Calculated properties

r²SCAN+rVV10 gives Sr3As12P2 (P21/c) an atomic volume of 26 A^3/atom.
r²SCAN+rVV10 gives RbSnCl3 (rubidium tin trichloride) (P21/m) an atomic volume of 31 A^3/atom.
r²SCAN+D4 predicts that ScAl2Se3Br2 (P-3m1) has an atomic volume of 27 A^3/atom.
r²SCAN+rVV10 predicts that Ir6Sn5B2 (P-62m) has an atomic volume of 16 A^3/atom. In the lab, Ir6Sn5B2 (P-62m) shows a volume of 16.18 Å³/atom (diffraction).
r2SCAN gives InSn2SbO8 (C2/m) an atomic volume of 12 A^3/atom.
r2SCAN gives Li7Pt4SnSb3 (R3m) an atomic volume of 16 A^3/atom.
r²SCAN+rVV10 gives GePSe (C2) an atomic volume of 25 A^3/atom.
r²SCAN+rVV10 predicts that LuOCl (lutetium oxychloride) (R-3m) has an atomic volume of 18 A^3/atom.
r2SCAN gives LaNiSn (Pnma) an atomic volume of 22 A^3/atom.
r2SCAN predicts that LiRuGa2 (Fm-3m) has an atomic volume of 14 A^3/atom. Measurements on LiRuGa2 (Fm-3m) find a volume of 14.03 Å³/atom (diffraction).
r2SCAN gives SrIn3Ge (I4mm) an atomic volume of 28 A^3/atom.
r²SCAN+rVV10 predicts that alpha-cadmium indium selenide has an atomic volume of 29 A^3/atom.
r2SCAN gives hexagonal lithium zinc antimonide (P63mc) an atomic volume of 20 A^3/atom.
HSE06+D3 gives NH4NO2 (Imm2) an atomic volume of 11 A^3/atom.
r²SCAN+rVV10 gives Ti3PdO (Pm-3m) an atomic volume of 14 A^3/atom.
r2SCAN gives Na2PtH4 (I4/mmm) an atomic volume of 11 A^3/atom.
r2SCAN gives low kalsilite (KAlSiO4) an atomic volume of 14 A^3/atom. Experiment gives it a volume of 14.32 Å³/atom (diffraction).
PBEsol gives Na2MgGeO4 (I-4) an atomic volume of 13 A^3/atom.
r²SCAN+rVV10 gives Sr2NCl (R-3m) an atomic volume of 23 A^3/atom. In experiments on it, the volume is 22.81 Å³/atom (diffraction).
r2SCAN gives TiTaH4 (P4/mmm) an atomic volume of 7 A^3/atom.
r2SCAN predicts that Au3Pb2Bi (P3m1) has an atomic volume of 26 A^3/atom.
r2SCAN gives LiC (Cmcm) an atomic volume of 8 A^3/atom. In experiments on LiC (Immm), the volume is 11.99 Å³/atom (diffraction).
r2SCAN gives Fe3Sn2Sb (P6/mmm) an atomic volume of 19 A^3/atom.
r2SCAN predicts that MgZn2TeO6 (R3) has an atomic volume of 11 A^3/atom.